DFT results

HSE gives Co2Li5F12 in P312 a bandgap calculated with the HSE06 hybrid functional of 3.23 eV.
HSE gives magnesiochromite (Cr2MgO4) a bandgap calculated with the HSE06 hybrid functional of 4.74 eV. When Cr2MgO4 (Fd-3m) is measured, the band gap is 2.98 eV (nanostructure).
HSE gives Cr3Li5O8 in P1 a bandgap calculated with the HSE06 hybrid functional of 1.83 eV.
HSE predicts that CaIn2P2 in P63/mmc has a bandgap calculated with the HSE06 hybrid functional of 1.12 eV.